With r²SCAN+D4, we obtain for LuNaSSe [No. 166] an energy of formation of -1.83 eV/atom.

Calculations on WTiC2 (tungsten titanium carbide) [No. 38] with HSE yield a calculated band gap of 0.00 eV.

With HSE, we obtain for MoRuRhPt [Pmmm] an energy of formation of -0.21 eV/atom.

Calculations on intermetallic CaZrIr2 [No. 123] with HSE (remark: without LO-TO splitting) yield a top optical phonon of 266 cm-1.

With HSE, we obtain for MgZnSe2 (magnesium zinc selenide) [No. 115] (remark: doubtful: it includes the strain energy of another functional's geometry) an energy of mixing from ZnSe and MgSe in the F-43m structure of 11.59 meV/atom.

With HSE06+D3, we obtain for SeTe2 [No. 1] (remark: doubtful: the cells may differ in a second way, such as a distortion that only some of them made, so their differences needn't come from the stated change) a lowest optical phonon at the zone centre (negative if imaginary) of 43.80 cm⁻¹.

With GGA-PBEsol, we obtain for intermetallic Ti3Au [No. 123] a volume of 16.5 Å³/atom. In experiments on Ti3Au (Pm-3m), the volume is 17.83 Å³/atom (diffraction).

With GGA-PBEsol, we obtain for Au2Ge2BiSb [Pm] (+0.5% uniaxial strain along [001]) (remark: without LO-TO splitting) a top optical phonon of 158 cm-1.

With r²SCAN, we obtain for VSnS2Se2 [No. 6] (at 6 GPa) a density of states within about 0.2 eV of the Fermi level of 0.486 states/eV per atom, a spin polarisation near the Fermi level of 63.40 % and a largest spin moment on one atom of 1.324 μB.

Calculations on intermetallic FeNiAl2 [No. 123] with HSE yield an energy of formation of -0.33 eV/atom. Measurements on AlFe0.5Ni0.5 (alloy, Pm-3m) find a formation enthalpy of -89 kJ/mol, or -0.4612 eV/atom (high-temperature direct synthesis calorimetry).

Calculations on Sr2AuO2Cl [No. 166] with vdW-DF2 yield a bulk modulus of 50 GPa.

Calculations on intermetallic Ir2CuZn [No. 99] (uniaxially strained by +0.75% along [100]) with DFT-LDA yield a volume of 13.0 Å³/atom.

Calculations on InAlPAs [No. 156] (sheared by +4.5% between the [1-100] and [0001] axes) with GGA-PBEsol yield an energy relative to the unstrained cell of 4.153 meV/atom and a shear stress of 1.226 GPa.

With PBE0, we obtain for MgHg3ZnTe5 (magnesium mercury zinc telluride) [No. 160] a calculated band gap of 1.10 eV.

With LDA (VWN), we obtain for PdGeSe4 [No. 10] a density of states within about 0.2 eV of the Fermi level of 0.234 states/eV per atom.

With HSE, we obtain for intermetallic Hf4Al [No. 87] a bulk modulus of 106 GPa.

With DFT-LDA, we obtain for MgAl2Se4 (magnesium aluminum selenide) [No. 111] a volume of 24.1 Å³/atom.

With r²SCAN, we obtain for Pd2HfGe2 [I4/mmm] a volume of 16.8 Å³/atom.

Calculations on cinnabar mercuric telluride (under biaxial strain of -2% in the (11-20) plane) with r²SCAN (remark: without LO-TO splitting) yield a top optical phonon of 176 cm-1. In experiments on HgTe (zinc blende, F-43m), the highest zone-centre phonon is 116 cm⁻¹ (film, 1.5 K, resonant Raman scattering).

With GGA-PBEsol, we obtain for wolframite-type nickel molybdate (under biaxial strain of -2% in the (010) plane) (remark: not the ground state; without LO-TO splitting) a top optical phonon of 804 cm-1. As measured, unstrained NiMoO4 (P2/c) has a highest zone-centre phonon of 852 cm⁻¹ (polycrystal, 295 K, Raman spectroscopy).

Calculations on Ca2ZnC3N6 [C2/m] (at 16 GPa) with GGA-PBEsol yield a volume of 10.8 Å³/atom.

With BEEF-vdW, we obtain for intermetallic Ta2Ru3IrAl2 [No. 99] a calculated band gap of 0.00 eV.

Calculations on intermetallic Rh2ZnMg [No. 123] with r²SCAN yield a density of 8.743 g/cm³, a mean distance to the nearest neighbour of 2.610 Å, a lattice constant a of 3.045 Å, a lattice constant c of 6.053 Å and a mean distance from the Mg site to its 8 nearest neighbours of 2.677 Å.

With DFT-LDA, we obtain for Ca2AuSb (calcium gold antimonide) [No. 123] a density of states within about 0.2 eV of the Fermi level of 0.296 states/eV per atom and a mean Fermi velocity of 6.701 10⁵ m/s.